DFT results

HSE06 predicts that Sn4SeTe3 (Pmmm) has a volume of 30.9 Å3/atom. Stillinger-Weber (force field) predicts that wurtzite CdSe (P63mc) (-2% biaxial strain in the (10-10) plane) has a volume of 26.9 Å3/atom. When unstrained CdSe (P63mc) is measured, the volume is 28.05 Å³/atom (diffraction). r²SCAN gives ScTlGeF6 (P312, No. 149) (remark: without LO-TO splitting) a highest-frequency Γ mode without LO–TO splitting of 475 cm-1. r²SCAN gives Na4Au2PBi (Amm2) a calculated direct band gap of 0.542 eV. PBEsol gives CoIrGe2 (Pmc2_1, No. 26) (constrained to the RuIrGe2 lattice) an electronic DOS in a window of about ±0.2 eV centered on the Fermi energy of 0.478 states/eV per atom, a spin polarization around the Fermi energy of -29.24 % and a maximum local spin moment of 0.475 μ_B. HISS gives Ti3MoAl2 (P4/mmm, No. 123) a calculated bandgap of 0.00 eV. PET-OMAD-S (machine-learned potential) predicts that infinite-layer SrCuO2 (P4/mmm, No. 123) (ε_biax = +1.6% in the (001) plane) has a volume of 13.2 Å3/atom. r²SCAN predicts that Sn2GePb5 (Pm, No. 6) (remark: without LO-TO splitting) has a highest-frequency Γ mode without LO–TO splitting of 170 cm-1. RS-DDH gives BaSrCdTeO6 (Cm, No. 8) (constrained to the BaSrZnTeO6 lattice) a calculated direct band gap of 4.417 eV. PBEsol predicts that GeSe2O6 (P21/c) (+0.5% biaxial strain in the (100) plane) has a strain energy of 0.148 meV/atom and a mean in-plane stress σ_∥ (positive = tensile) of 0.342 GPa. PBEsol predicts that Zn3Si (Pmmm, No. 47) (remark: without LO-TO splitting) has a highest-frequency Γ mode without LO–TO splitting of 212 cm-1. r²SCAN gives Ca3AlO4F (I4/mcm) a theoretical density of 3.515 g/cm^3, a mean nearest-neighbour distance of 2.041 Å, an a-axis length of 6.346 Å, a unit-cell parameter c of 10.80 Å and a d_avg (Ca site to first-shell neighbours) of 2.527 Å. r2SCAN+SOC gives ZrSiC2 (Pmn2_1, No. 31) (remark: doubtful: it includes the strain energy of another functional's geometry) a formation energy per atom of -0.29 eV per atom. r²SCAN gives Cs2KNb3O9 (P3m1, No. 156) (remark: doubtful) a directional harmonic mean hole mass ⟨1/m_h*⟩⁻¹ of 2.014 m₀. r²SCAN gives ZrTi2Ni3Si3 (P3m1, No. 156) (+3% biaxial strain in (0001), no Poisson relaxation) (remark: doubtful) an orientationally averaged electronic relative permittivity ε_r,∞ of 19.75 and a mean long-wavelength refractive index of 4.444. r2SCAN+rVV10 gives CuMg2As2O8 (P-1, No. 2) (remark: doubtful: it includes the strain energy of another functional's geometry) a formation energy per atom of -1.90 eV per atom.